compound  space group  case  functional  cell volume per atom [Å³ per atom]  lab value
rutile stannic oxide  P4$_{2}$/mnm  -  PBE  13.0  volume = 11.92 Å³/atom (diffraction)
Li$_{2}$PbIn  Fm$\bar{3}$m  -  PET-OMat-S (machine-learned potential)  21.0  -
ZrSiC$_{2}$  Cm  -  PBE  12.3  -
Cd$_{4}$SSe$_{2}$Te  P3m1  +0.5% biaxial strain in the (0001) plane  PET-OMat-S (machine-learned potential)  30.7  -